Calculated properties

At the SCAN level, PdSn4 (space group Ccce) (remark: doubtful: it includes the strain energy of another functional's geometry) shows a formation energy per atom of -0.19 eV/atom. In the lab, it shows a formation enthalpy of -135 kJ/mol, or -0.2798 eV/atom.
At the MACE-MPA-0 (machine-learned potential) level, tin disulfide (SnS2) (space group Fd-3m) shows a volume per atom of 23.8 Å^3/atom.
At the WC level, VTi2ZrN4 (space group P2/m) shows a net magnetization of 0.08 μB/atom.
At the PET-OMat-S (machine-learned potential) level, CdPbSTe (space group R3m) shows an elastic stiffness constant C44 of 2.63 GPa, a Hill-averaged Poisson ratio of 0.453, a longitudinal wave velocity of the polycrystalline aggregate of 2.668 km s⁻¹, a vt (polycrystal) of 0.784 km s⁻¹ and a ΘD (elastic) of 80.24 K.
According to r²SCAN+rVV10, WSnTe4 (space group P3m1) has a formation energy per atom of 0.09 eV/atom.
According to r²SCAN+rVV10, MoAsBr (space group R3m) (at 1 GPa) has a volume per atom of 20.3 Å^3/atom.
According to PBE, GeSiCSn (space group Cm) (+3% biaxial strain in the (001) plane) has a maximum distance from Si to its first-shell neighbors of 2.083 Å and an out-of-plane strain ε⊥ for the (001) orientation of -1.962 %.
At the GFN1-xTB (tight binding) level, Mo3ReS8 (space group P-6m2) (at 0.5 GPa) (remark: doubtful: it relaxed to a cell whose proportions differ from the given one's by over 8%) shows a DOS near EF (about ±0.4 eV) of 0.210 states/eV per atom.